First-principles data

Compound	Symmetry	System	experimental value	Theory	Volume [Å³/atom]
ordered Ga0.25Al0.75As	Cm	-	-	DFT-r2SCAN	23
Hf5SiN8	R-3m	-	-	PET-OMAD-S (machine-learned potential)	12
FeTaP2I2	P-6m2	ε_biax = -1.6% in the (0001) plane	-	PBE+D3(BJ)	20
CuAlAsBr	I212121	ε_biax = +1.6% in the (001) plane	-	DFT-PBE	26
SnGeSi2O8	Cmmm	ε_biax = +0.8% in the (001) plane	-	MACE-MPA-0 (machine-learned potential)	10
ordered Sn0.4Si0.6	C2/m	-	-	GFN1-xTB (tight binding)	25
Ba2SrPBi	P4/mmm	-	-	DFT-PBE	39
CoNiAl	P3m1	-	-	MACE-MPA-0 (machine-learned potential)	12
Co3Ag3Sn2	Pmm2	ε_biax = +2% in the (100) plane	-	DFT-PBE	17
Cu6Cl5I	Cmmm	-	-	PET-OMat-S (machine-learned potential)	18
anti-CdCl2-type Cs2O	-	ε_biax = +1% in the (0001) plane	unstrained Cs2O (R-3m): volume = 33.10 Å³/atom (diffraction)	WC	36
ordered In0.5Sc0.5N	I-42d	-	-	DFT (LDA)	15
Ti2PtPdSi2	Pmn21	-1.2% strain applied along the [001] axis	-	DFT-r2SCAN	15
PtCoNi2Si8	P4mm	-	-	PET-OMat-S (machine-learned potential)	14
SnCl4	P2/c	-	-	vdW-DF-cx	27
In6AlAs4Sb3	Imm2	-	-	SevenNet-l3i5+D3(BJ) (machine-learned potential)	30
InGa5Al2N8	I-4m2	ε_biax = +1% in the (001) plane	-	DFT-PBEsol	12
CoAuCu2Sn4	P3m1	-2% strain applied along the [11-20] axis	-	DFT-PBEsol	19
NbWTi2O8	Immm	+3% strain applied along the [100] axis	-	CHGNet 0.3.0 (machine-learned potential)	12
YSeH	P-6m2	-	-	revPBE	17
BiSbTe3	R3m	-	-	DFT (LDA)	32
Mn3InC	Pm-3m	AFM stacking of FM (111) layers	-	DFT-PBEsol	12
Ta5NbN6	P-6	-	-	BLYP	12
Hf8N5	P-4m2	-	-	DFT-PBEsol	14
La2Au2GeIn	P3m1	+1% strain applied along the [1-100] axis	-	DFT-r2SCAN	25
NiCu5Al2	R-3m	ε_biax = -3% in the (11-20) plane	-	WC	11
spinel CdCr2O4	Fd-3m	no spin	CdCr2O4 (Fd-3m): volume = 11.34 Å³/atom (diffraction)	DFT-r2SCAN	11
Ti4CAs	I-4m2	-	-	DFT-PBE	17
PtNi3Al4	P4/mmm	ε_biax = +2% in the (100) plane	-	PET-OMat-S (machine-learned potential)	13
Fe3Co	Cmmm	-	-	SevenNet-l3i5 (machine-learned potential)	11
ordered Hf0.25Zr0.75	P63/mmc	ε_biax = -1.6% in the (0001) plane	-	PET-OMAD-S (machine-learned potential)	22
BaSrPtO4	I4mm	-	-	DFT-PBE	15